Lattice constant a: calculated and measured

spinel HgAl2S4. Calculations give 10.28 Å with PBEsol and 10.4 Å with PBE. In the lab it is 10.28 Å (spinel, metastable high-pressure phase).

double perovskite Sr2FeMoO6 (I4/m). Calculations give 5.558 Å with r2SCAN. In the lab it is 5.57 Å (tetragonal).

SmOF (R-3m). Calculations give 3.872 Å with PBEsol. Experiment gives 3.907 Å (rhombohedral, hexagonal axes).

6H-Ba3Cr2WO9 (P63/mmc). Calculations give 5.783 Å with PBE+U. Experiment gives 5.75 Å (hexagonal BaTiO3 type).

Cs2AgInCl6 double perovskite. Calculations give 10.51 Å with r2SCAN, 10.38 Å with PBEsol, 10.61 Å with HSE06, 10.41 Å with HSE06+D3, 10.6 Å with PBE0, 10.48 Å with SCAN, 10.19 Å with LDA and 10.65 Å with PBE. Experiment gives 10.47 Å (cubic double perovskite (elpasolite), 300 K, powder XRD) and 10.481 Å (cubic double perovskite (elpasolite), powder XRD).

TmCo4B (P6/mmm). Calculations give 4.971 Å with PBE. In the lab it is 4.948 Å (CeCo4B type, 298 K).

cubic perovskite KBiO3. Calculations give 4.218 Å with PBEsol and 4.279 Å with PBE. Measurements give 4.229 Å (cubic perovskite, high-pressure synthesised).

Ta2VC2 (R-3m). Calculations give 3.066 Å with PBEsol and 3.083 Å with r2SCAN. Experiment gives 3.045 Å (powder).

CaMnSn (P4/nmm). Calculations give 4.507 Å with r2SCAN. Measurements give 4.484 Å (diffraction) and 4.484 Å (diffraction).

ErCo2Ge2 (I4/mmm). Calculations give 3.885 Å with PBEsol. Measurements give 3.95 Å (powder X-ray diffraction).

URhAl (P-62m). Calculations give 6.709 Å with PBEsol. In the lab it is 6.965 Å (ZrNiAl type), 6.965 Å, 6.981 Å (diffraction) and 6.97 Å (295 K).

Sb2Se2Te (R3m). Calculations give 4.215 Å with rVV10, 4.111 Å with r²SCAN+D3(BJ), 4.089 Å with HSE06+D3, 4.118 Å with r²SCAN+rVV10, 4.107 Å with PBE+D3(BJ) and 4.145 Å with rev-vdW-DF2. Experiment gives 4.112 Å (diffraction).

Y6Pt13Ga4 (Im-3m). Calculations give 9.497 Å with r2SCAN. Measurements give 9.447 Å (293 K, diffraction).

ReCl3 (R-3m). Calculations give 9.993 Å with LDA, 10.17 Å with vdW-DF-cx, 10.23 Å with optB86b-vdW, 10.23 Å with PBE+D3, 10.31 Å with optB88-vdW, 10.27 Å with r2SCAN, 10.21 Å with r²SCAN+rVV10 and 10.23 Å with r²SCAN+D3. Measurements give 10.33 Å (single crystal, high-temperature form, hexagonal axes, X-ray diffraction) and 10.27 Å.

Li2RhGa (F-43m). Calculations give 5.917 Å with PBEsol, 5.937 Å with r2SCAN and 6.015 Å with PBE. Measurements give 6.032 Å.

CaGaSnH (P3m1). Calculations give 4.39 Å with PBE and 4.33 Å with PBEsol. Experiment gives 4.385 Å (diffraction).